DFT results

We ran LDA on Ru2SbS (Pmm2) and found that its volume is 15.9 A^3/atom. We ran PBEsol on Cu3Au-type PtNi3 and found that its volume is 11.7 A^3/atom. When CdI2-type MgI2 (P-3m1) is calculated with PBE+D3 (remark: doubtful), the volume is 34.7 A^3/atom. Measurements on it find a volume of 34.18 Å³/atom (150 K, diffraction). We ran PBEsol on tantalum ruthenium oxide (TaRuO4) (P21/c) (+2.4% [001] uniaxial strain) and found that its volume is 10.1 A^3/atom.